DFT results

We ran HSE06@PBE on Cd2SeTe (space group No. 156) (+2.4% biaxial strain in the (0001) plane, other dimensions held) and found that its calculated smallest direct gap is 0.779 eV.

Measurements on RbCl (Fm-3m) find a band gap of 8.2 eV (NaCl type). When NaCl-type RbCl is calculated with RPBE, the calculated smallest direct gap is 4.865 eV.

Measurements on Se0.5Te0.5 (alloy, P3121) find an optical gap of 0.75 eV (approximate, nominal composition, optical absorption). We ran GGA-PBE on TeSe (space group No. 5) (C2 order with 33% unlike pairs) (remark: doubtful: the gap is so narrow that the bands may be crossed or inverted) and found that its calculated smallest direct gap is 0.177 eV.

When SnSi3Ge4 (space group No. 38) (+2.4% biaxial strain in the (001) plane, other dimensions held) is calculated with HSE06, the calculated smallest direct gap is 0.535 eV.

We ran rev-vdW-DF2 on Sn2Ge2SeSTe2 (space group No. 6) (+3% biaxial strain in the (001) plane) and found that its calculated smallest direct gap is 0.271 eV.

When In4S3Se3 (space group No. 10) (+3% biaxial strain in the (001) plane, other dimensions held) is calculated with r2SCAN+D3(BJ), the calculated smallest direct gap is 0.634 eV.

When LiPO3 (space group No. 167) is calculated with GGA-PBEsol, the calculated smallest direct gap is 4.230 eV.

Experimentally, In0.75Ga0.25P (P63mc) has a band gap of 1.6 eV (nanostructure, 10 K, photoluminescence assigned to band-to-band emission). When In3GaP4 (space group No. 8) (-0.5% uniaxial strain along [001]) is calculated with HSE06@PBE, the calculated smallest direct gap is 1.338 eV.